Calculated properties

| compound | symmetry | case | measured | theory | remark | result |
|---|---|---|---|---|---|---|
| BiLaO2Te | P21/m | - | - | PBEsol | - | computed band gap 1.4 eV |
| Ti2BiNaO6 | R3 | -2.4% biaxial strain parallel to (0001) | - | mBJ | - | hole effective mass mh* harmonically averaged over directions 2.523 m0 |
| CuAs3O8 | C2/m | - | - | PBEsol | - | V/N 13 Å³/atom |
| AlBaO3 | Pm-3m | - | - | MACE-MPA-0 (machine-learned potential) | - | V/N 12 Å³/atom |
| Ir7Zr | Fm-3m | - | - | LAK | - | density of states within about 0.2 eV of the Fermi energy 0.675 states/eV per atom |
| GaScB2O6 | R-3 | - | - | PET-OMat-S (machine-learned potential) | without LO-TO splitting | top zone-centre optical mode 1193 cm^-1 |
| YClAt2 | R3m | in the unit cell of LaClAt2 | - | TASK | - | hole effective mass mh* harmonically averaged over directions 0.756 m0 |
| InNi4 | Immm | spins ferromagnetic | - | r2SCAN | - | ΔHf 0.0 eV/atom |
| GaAu2RhSc4 | R-3m | - | - | MACE-MPA-0 (machine-learned potential) | - | lowest Γ-point phonon frequency excluding acoustic modes (imaginary reported as negative) 43.53 cm^-1 |
| Cu2La2O5 | Pbam | -1.2% biaxial strain parallel to (001) | - | HSE06 | - | computed band gap 0.0 eV |
| Zn5CdS5Se | P3m1 | - | - | RS-DDH | - | computed smallest direct gap 2.680 eV |
| InGaMgO4 | R3m | +1.6% biaxial strain in the (0001) plane, other dimensions held | - | r2SCAN | doubtful | hole effective mass mh* harmonically averaged over directions 2.922 m0 |
| RuCoFeGe | P3m1 | ordered P3m1 structure with 33% unlike-atom pairs | RuCoFeGe (F-43m): saturation moment per atom 1.25 μB (5 K, isothermal magnetisation) | r2SCAN | - | total magnetic moment per atom 1.3 μ_B/atom |
| Ga2Al4FeSc2 | I4/mmm | - | - | HSE06 | - | V/N 17 Å³/atom |
| CuTlSe | P63/mmc | - | CuTlSe (P4/nmm): band gap 0.56 eV (polycrystal, doped, Arrhenius fit of Hall carrier density) | HSE12 | - | computed band gap 0.7 eV |
| ZrP2O6H2 | P-3m1 | - | volume 12.89 Å³/atom (diffraction) | SevenNet-0+D3(BJ) (machine-learned potential) | - | V/N 13 Å³/atom |
| Ga2AuAgSe4 | C2 | - | - | PET-MAD-S 1.6 (machine-learned potential) | - | V/N 25 Å³/atom |
| ordered Hf0.75Zr0.25S2 | R-3m | [1-100] axis strained uniaxially by +2.4% | - | SevenNet-l3i5+D3(BJ) (machine-learned potential) | - | V/N 22 Å³/atom |
| AlZnMg2 | P1 | - | - | r2SCAN-L | - | density of states within about 0.4 eV of the Fermi energy 0.333 states/eV per atom |
| α-NbO2 | I41/a | at 3 GPa | - | PBEsol | without LO-TO splitting | top zone-centre optical mode 767 cm^-1 |
| TiSHBr | R3m | in the unit cell of TiSHCl | - | rVV10 | - | electron band mass 1.14 m0 |
| Sb6WO12 | R-3 | - | - | TASK | - | computed smallest direct gap 3.519 eV |
| Ti3SrBa2O9 | Pm | - | - | SCAN | doubtful | hole effective mass mh* harmonically averaged over directions 1.270 m0 |
| Hf4SiC5 | R3m | - | - | HSE06 | doubtful: it includes the strain energy of another functional's geometry | ΔHf 0.3 eV/atom |